Computed values

Within PBE, MgZnO₂ (Pm) is found to have a V/N of 10 Å3/atom.
Within CHGNet 0.3.0 (machine-learned potential), A15 trimolybdenum silicide (Pm3̄n) is found to have a V/N of 15 Å3/atom. As measured, it has a volume of 14.58 Å³/atom (diffraction).